{"compound": "ordered Si0.5Ge0.375Sn0.125", "space_group": "Cm", "system": "[010] axis strained by +2.4%, remaining dimensions unchanged", "method": "r2SCAN", "calculated direct band gap [eV]": 0.368}
{"compound": "ordered In0.75Al0.25N", "space_group": "Cm", "method": "optB88-vdW", "electron effective mass [mₑ]": 0.06}
{"compound": "CsRbO", "space_group": "F-43m", "system": "-1.5% biaxial strain in the (001) plane, other dimensions held", "method": "PBE", "remark": "doubtful", "m_h* (harmonic average over directions) [mₑ]": 2.256}
{"compound": "La2PbHfO6", "space_group": "R-3", "system": "at p = 4 GPa", "method": "PBE", "volumetric change [%]": -4.224}
{"compound": "PtPd2NiGe4", "space_group": "Pm", "method": "PET-OMat-S (machine-learned potential)", "G_VRH [GPa]": 45.93, "modulus of elasticity (Hill average) [GPa]": 123.0}
{"compound": "MgCu2-type ZrV2", "method": "PBEsol", "near-Fermi-level density of states (DOS, window half-width ≈ 0.2 eV) [states/eV per atom]": 1.854, "G_VRH [GPa]": 13.50, "modulus of elasticity (Hill average) [GPa]": 39.33, "elastic stiffness coefficient c11 [GPa]": 175.4, "elastic stiffness coefficient c12 [GPa]": 139.1, "elastic stiffness coefficient c44 [GPa]": 11.04, "expt.": "Young's modulus = 54.5 GPa (resonant ultrasound spectroscopy)"}
{"compound": "AlIn3P4", "space_group": "P-43m", "system": "on the lattice of AlIn3As4", "method": "HSEsol", "calculated bandgap [eV]": 1.02, "expt.": "AlIn3P4 (alloy, P63mc): band gap = 2.05 eV (nanostructure, 300 K, cathodoluminescence)"}
{"compound": "MgZnSi2O6", "space_group": "R3", "method": "MACE-MPA-0 (machine-learned potential)", "E_f [eV atom⁻¹]": -2.57}
{"compound": "AlMo", "space_group": "P4/mmm", "method": "PET-OMat-S (machine-learned potential)", "average volume per atom [Å^3/atom]": 15.3}
{"compound": "Sn2SbTaO6", "space_group": "Pmm2", "method": "PBEsol", "average volume per atom [Å^3/atom]": 15.0}
{"compound": "Li2TaNbO6", "space_group": "R3", "system": "under biaxial strain of +1.6% in the (0001) plane", "method": "LDA", "total energy per atom referenced to zero strain [meV atom⁻¹]": 3.407, "average in-plane stress (tensile positive) [GPa]": 3.712}
{"compound": "Nb4FeS8", "space_group": "F-43m", "method": "PBEsol", "E_f [eV atom⁻¹]": -0.99}
{"compound": "L12 Pt3Ag", "method": "LDA", "average volume per atom [Å^3/atom]": 15.0, "expt.": "volume = 14.83 Å³/atom (diffraction)"}
{"compound": "NbSi3C2Ge2", "space_group": "P3m1", "method": "PBE", "remark": "doubtful: it includes the strain energy of another functional's geometry", "E_f [eV atom⁻¹]": 0.21}
{"compound": "Cd2PCl", "space_group": "R-3m", "method": "PBE", "near-Fermi-level density of states (DOS, window half-width ≈ 0.2 eV) [states/eV per atom]": 0.177, "mean Fermi speed [10⁵ m/s]": 4.878}
{"compound": "Li2ScTa", "space_group": "Pmm2", "method": "PBE", "average volume per atom [Å^3/atom]": 19.2}
{"compound": "ordered Zr0.5Hf0.5O2", "space_group": "P2/c", "method": "r2SCAN", "average volume per atom [Å^3/atom]": 14.2}
{"compound": "Th2Cu", "space_group": "I4/mcm", "method": "MACE-MPA-0 (machine-learned potential)", "bulk modulus B [GPa]": 66}
{"compound": "ilmenite-type ZnSnO3", "space_group": "R-3", "system": "+2% biaxial strain in the (0001) plane", "method": "PBEsol", "strain along the (0001) plane normal [%]": -1.823}
{"compound": "MnFe2CoGe2", "space_group": "P3m1", "method": "PBE", "near-Fermi-level density of states (DOS, window half-width ≈ 0.2 eV) [states/eV per atom]": 0.623, "electron spin polarization in an energy window around E_F [%]": 68.33, "maximum local spin moment [Bohr magnetons]": 3.072}
{"compound": "rock-salt InN", "space_group": "Fm-3m", "method": "LDA", "remark": "doubtful: so small a gap may close between the k-points", "calculated bandgap [eV]": 0.09, "expt.": "InN (phase not stated): band gap = 0.7 eV (approximate, revised value)"}
{"compound": "Ru3Pt", "space_group": "Pmm2", "system": "+1.6% [010] uniaxial strain", "method": "PBEsol", "lattice parameter a [Å]": 2.703, "lattice parameter b [Å]": 4.372, "lattice constant c [Å]": 4.680, "calculated density [g cm⁻³]": 14.96, "mean nearest-neighbor separation [Å]": 2.670, "min. Ru–1NN distance [Å]": 2.663}
{"compound": "SnZnO2", "space_group": "P4mm", "system": "at p = 6 GPa", "method": "r²SCAN+D3(BJ)", "calculated bandgap [eV]": 0.74}
{"compound": "Ca2AuScO4", "space_group": "P4/mmm", "method": "MACE-MPA-0 (machine-learned potential)", "bulk modulus B [GPa]": 103}